Computed values

MoCrS4 [P-6m2]
functional: PBE
remark: doubtful: the gap is so narrow that the bands may be inverted
hole effective mass (harmonic mean over directions): 1.089 m_0

LuNi2B2C [I4/mmm]
functional: MS2
calculated bandgap energy: 0.00 eV
measured: band gap 0 eV (a metal, no gap)

otavite (CdCO3) [R-3c], +1.5% biaxial strain in the (0001) plane
functional: PBEsol
wavenumber of the lowest-lying optical phonon at the Brillouin zone centre (negative if imaginary): 91.48 cm-1
⟨ε_∞⟩: 3.413
directionally averaged long-wavelength refractive index: 1.847
n_e − n_o: -0.274
measured: unstrained CdCO3 (calcite type, R-3c): refractive index 1.607 (at 589 nm, along c)

tetragonal CrAu4 [I4/m], -0.5% uniaxial strain along [100]
functional: PBE
density of states within about 0.2 eV of the Fermi energy: 0.494 states/eV per atom
spin polarization around the Fermi energy: 27.99 %
max. atomic spin moment m_s: 3.561 μB
strain-induced change in total energy: 0.108 meV per atom
σ (uniaxial, tension positive): -0.338 GPa
measured: unstrained CrAu4 (Au4X structure, I4/m): ordered moment 3.2 μB (for Cr, literature magnetic measurement)

cubic Cr4CN3 [Pm-3m], at 7.5 GPa
functional: r²SCAN
remark: doubtful
G_VRH: 167.9 GPa
Young's modulus E in the Hill approximation: 419.1 GPa
single-crystal elastic constant C11: 574.9 GPa
single-crystal elastic constant C12: 128.6 GPa
single-crystal elastic constant C44: 138.6 GPa
VRH Poisson's ratio: 0.248

orthorhombic Fe2Ni3Cd3Ga2 [Cmcm]
functional: PBE
net magnetic moment μ: 0.00 μB per atom

PbIn [I-4m2]
functional: PBE
ρ: 8.670 g/cm^3
average nearest-neighbour interatomic distance: 3.184 Å
length of lattice vector a: 6.157 Å
c-axis length: 3.254 Å
In-site bond length averaged over the 6 nearest neighbours: 3.207 Å

NaLaZr2O6 [Amm2]
functional: PBEsol
V/N: 13.8 Å^3/atom